Calculated properties

Formula & Space group & Theory & Remark & Result & observed \\
\hline
orthorhombic yttrium palladium germanide Y$_2$PdGe & #38 & PET-OMat-S (machine-learned potential) & - & polycrystalline shear modulus in the Voigt-Reuss-Hill approximation 37.77 GPa; modulus of elasticity (Hill average) 97.72 GPa; VRH Poisson's ratio 0.294; speed of sound (longitudinal, polycrystalline) 4.481 km/s; transverse sound velocity v$_t$ of the polycrystalline aggregate 2.422 km/s; Debye temperature Θ$_D$ from the average sound velocity 282.9 K & - \\
orthorhombic Cu$_3$TaS$_2$Te$_2$ & #35 & PET-OMat-S (machine-learned potential) & - & polycrystalline shear modulus in the Voigt-Reuss-Hill approximation 21.39 GPa; modulus of elasticity (Hill average) 53.10 GPa; VRH Poisson's ratio 0.241; speed of sound (longitudinal, polycrystalline) 3.232 km/s; transverse sound velocity v$_t$ of the polycrystalline aggregate 1.888 km/s; Debye temperature Θ$_D$ from the average sound velocity 216.4 K & - \\
tetragonal sodium silver indium sulfide NaAgIn$_2$S$_4$ & #82 & MACE-MPA-0+D3(BJ) (machine-learned potential) & - & polycrystalline shear modulus in the Voigt-Reuss-Hill approximation 10.92 GPa; modulus of elasticity (Hill average) 30.30 GPa; single-crystal elastic constant C11 62.86 GPa; single-crystal elastic constant C12 44.11 GPa; single-crystal elastic constant C13 41.91 GPa; single-crystal elastic constant C33 41.98 GPa & - \\
orthorhombic Ti$_3$Ir$_2$NiZnAl$_2$ & #38 & MACE-MPA-0 (machine-learned potential) & - & polycrystalline shear modulus in the Voigt-Reuss-Hill approximation 60.84 GPa; modulus of elasticity (Hill average) 159.2 GPa; VRH Poisson's ratio 0.308; speed of sound (longitudinal, polycrystalline) 4.987 km/s; transverse sound velocity v$_t$ of the polycrystalline aggregate 2.627 km/s; Debye temperature Θ$_D$ from the average sound velocity 356.4 K & - \\
monoclinic indium gallium thallium antimonide InGaTlSb$_3$ & #9 & PBEsol & - & polycrystalline shear modulus in the Voigt-Reuss-Hill approximation 19.67 GPa; modulus of elasticity (Hill average) 51.15 GPa; VRH Poisson's ratio 0.300; speed of sound (longitudinal, polycrystalline) 3.306 km/s; transverse sound velocity v$_t$ of the polycrystalline aggregate 1.767 km/s; Debye temperature Θ$_D$ from the average sound velocity 182.9 K & - \\
W2Nb2Ge3Si5 & P4mm & SevenNet-l3i5 (machine-learned potential) & - & polycrystalline shear modulus in the Voigt-Reuss-Hill approximation 88.42 GPa; modulus of elasticity (Hill average) 231.1 GPa; single-crystal elastic constant C11 347.7 GPa; single-crystal elastic constant C12 150.7 GPa; single-crystal elastic constant C13 97.43 GPa; single-crystal elastic constant C33 407.3 GPa & - \\
cinnabar-type HgSe & P3221 & PBEsol & - & polycrystalline shear modulus in the Voigt-Reuss-Hill approximation 14.89 GPa; modulus of elasticity (Hill average) 38.54 GPa; single-crystal elastic constant C11 47.24 GPa; single-crystal elastic constant C12 15.71 GPa; single-crystal elastic constant C13 25.47 GPa & HgSe (F-43m): shear modulus 14.8 GPa (isotropic average of measured elastic constants) \\
tetragonal LiSr$_2$PO & #123 & SG4 & - & polycrystalline shear modulus in the Voigt-Reuss-Hill approximation 45.48 GPa; modulus of elasticity (Hill average) 108.8 GPa; single-crystal elastic constant C11 140.0 GPa; single-crystal elastic constant C12 29.11 GPa; single-crystal elastic constant C13 25.82 GPa; single-crystal elastic constant C33 101.7 GPa & - \\
trigonal Hg$_3$S$_2$Se & #157 & PBEsol & - & polycrystalline shear modulus in the Voigt-Reuss-Hill approximation 14.90 GPa; modulus of elasticity (Hill average) 41.08 GPa; single-crystal elastic constant C11 77.54 GPa; single-crystal elastic constant C12 49.58 GPa; single-crystal elastic constant C13 41.26 GPa; single-crystal elastic constant C33 89.46 GPa & - \\
tetragonal Zr$_2$TiCu intermetallic & #131 & PET-MAD-S 1.6 (machine-learned potential) & - & polycrystalline shear modulus in the Voigt-Reuss-Hill approximation 45.28 GPa; modulus of elasticity (Hill average) 118.7 GPa; single-crystal elastic constant C11 185.2 GPa; single-crystal elastic constant C12 60.64 GPa; single-crystal elastic constant C13 71.36 GPa; single-crystal elastic constant C33 166.6 GPa & - \\
scheelite-type KTcO4 & I41/a & PET-OMAD-S (machine-learned potential) & - & polycrystalline shear modulus in the Voigt-Reuss-Hill approximation 10.68 GPa; modulus of elasticity (Hill average) 27.59 GPa; single-crystal elastic constant C11 33.38 GPa; single-crystal elastic constant C12 15.91 GPa; single-crystal elastic constant C13 16.20 GPa; single-crystal elastic constant C33 34.93 GPa & - \\
monoclinic strontium yttrium silicide Sr$_3$YSi$_4$ & #8 & PET-OMAD-S (machine-learned potential) & - & polycrystalline shear modulus in the Voigt-Reuss-Hill approximation 29.27 GPa; modulus of elasticity (Hill average) 73.63 GPa; maximum phonon frequency at Γ (simulation cell) 354.3 cm^-1; mixing enthalpy with respect to Cmcm YSi and Cmcm SrSi 65.11 meV/atom; VRH Poisson's ratio 0.258; speed of sound (longitudinal, polycrystalline) 4.821 km/s & - \\
ScZn4Al & F-43m & SevenNet-0 (machine-learned potential) & - & polycrystalline shear modulus in the Voigt-Reuss-Hill approximation 12.29 GPa; modulus of elasticity (Hill average) 35.07 GPa; single-crystal elastic constant C11 92.11 GPa; single-crystal elastic constant C12 73.32 GPa; single-crystal elastic constant C44 14.71 GPa; VRH Poisson's ratio 0.426 & - \\
Ag2HgCl3I & P1 & PET-OMat-S (machine-learned potential) & - & polycrystalline shear modulus in the Voigt-Reuss-Hill approximation 4.45 GPa; modulus of elasticity (Hill average) 11.89 GPa; VRH Poisson's ratio 0.336; speed of sound (longitudinal, polycrystalline) 1.960 km/s; transverse sound velocity v$_t$ of the polycrystalline aggregate 0.973 km/s; Debye temperature Θ$_D$ from the average sound velocity 101.6 K & - \\
rhombohedral SrTe$_2$O$_6$ & #146 & rVV10 & - & polycrystalline shear modulus in the Voigt-Reuss-Hill approximation 17.23 GPa; modulus of elasticity (Hill average) 45.28 GPa; single-crystal elastic constant C11 65.22 GPa; single-crystal elastic constant C12 46.69 GPa; single-crystal elastic constant C13 18.46 GPa; single-crystal elastic constant C33 70.91 GPa & - \\
tetragonal zirconium nickel silicide ZrNiSi & #129 & MACE-MPA-0 (machine-learned potential) & - & polycrystalline shear modulus in the Voigt-Reuss-Hill approximation 94.44 GPa; modulus of elasticity (Hill average) 238.6 GPa; single-crystal elastic constant C11 263.2 GPa; single-crystal elastic constant C12 109.0 GPa; single-crystal elastic constant C13 124.1 GPa; single-crystal elastic constant C33 272.3 GPa & - \\
orthorhombic ordered Sn$_{0.5}$Si$_{1.5}$GeC & #25 & SevenNet-0 (machine-learned potential) & doubtful: it relaxed to a cell whose proportions differ from the given one's by over 8% & polycrystalline shear modulus in the Voigt-Reuss-Hill approximation 31.43 GPa; modulus of elasticity (Hill average) 84.70 GPa; VRH Poisson's ratio 0.347; speed of sound (longitudinal, polycrystalline) 5.327 km/s; transverse sound velocity v$_t$ of the polycrystalline aggregate 2.576 km/s; Debye temperature Θ$_D$ from the average sound velocity 339.9 K & - \\
cubic Mo$_6$IrAl intermetallic & #200 & PBEsol & - & polycrystalline shear modulus in the Voigt-Reuss-Hill approximation 125.3 GPa; modulus of elasticity (Hill average) 325.7 GPa; single-crystal elastic constant C11 508.1 GPa; single-crystal elastic constant C12 153.7 GPa; single-crystal elastic constant C44 99.01 GPa; VRH Poisson's ratio 0.300 & - \\
TiAgCu & I4mm & SevenNet-l3i5 (machine-learned potential) & - & polycrystalline shear modulus in the Voigt-Reuss-Hill approximation 25.90 GPa; modulus of elasticity (Hill average) 72.61 GPa; single-crystal elastic constant C11 133.6 GPa; single-crystal elastic constant C12 127.7 GPa; single-crystal elastic constant C13 114.4 GPa; single-crystal elastic constant C33 130.3 GPa & - \\
hexagonal Nb$_4$Ag$_3$ intermetallic & #191 & MACE-MPA-0 (machine-learned potential) & - & polycrystalline shear modulus in the Voigt-Reuss-Hill approximation 38.94 GPa; modulus of elasticity (Hill average) 106.6 GPa; single-crystal elastic constant C11 197.2 GPa; single-crystal elastic constant C12 118.7 GPa; single-crystal elastic constant C13 91.44 GPa; single-crystal elastic constant C33 221.3 GPa & - \\
monoclinic Mg$_6$S$_5$Se & #12 & PET-MAD-S 1.6 (machine-learned potential) & - & polycrystalline shear modulus in the Voigt-Reuss-Hill approximation 53.54 GPa; modulus of elasticity (Hill average) 130.5 GPa; VRH Poisson's ratio 0.219; speed of sound (longitudinal, polycrystalline) 7.113 km/s; transverse sound velocity v$_t$ of the polycrystalline aggregate 4.266 km/s; Debye temperature Θ$_D$ from the average sound velocity 535.0 K & - \\
CaNiCuSi & P63mc & PET-OMat-S (machine-learned potential) & - & polycrystalline shear modulus in the Voigt-Reuss-Hill approximation 39.43 GPa; modulus of elasticity (Hill average) 100.9 GPa; single-crystal elastic constant C11 188.8 GPa; single-crystal elastic constant C12 68.34 GPa; single-crystal elastic constant C13 29.00 GPa; single-crystal elastic constant C33 102.3 GPa & - \\
CuSiAsTe & R3m & SevenNet-0 (machine-learned potential) & - & polycrystalline shear modulus in the Voigt-Reuss-Hill approximation 9.59 GPa; modulus of elasticity (Hill average) 27.25 GPa; single-crystal elastic constant C11 63.40 GPa; single-crystal elastic constant C12 47.09 GPa; single-crystal elastic constant C13 51.60 GPa; single-crystal elastic constant C33 102.2 GPa & - \\
AsTeCl & P63mc & PET-MAD-S 1.6+D3(BJ) (machine-learned potential) & - & polycrystalline shear modulus in the Voigt-Reuss-Hill approximation 18.66 GPa; modulus of elasticity (Hill average) 46.06 GPa; single-crystal elastic constant C11 65.65 GPa; single-crystal elastic constant C12 22.86 GPa; single-crystal elastic constant C13 15.02 GPa; single-crystal elastic constant C33 36.60 GPa & - \\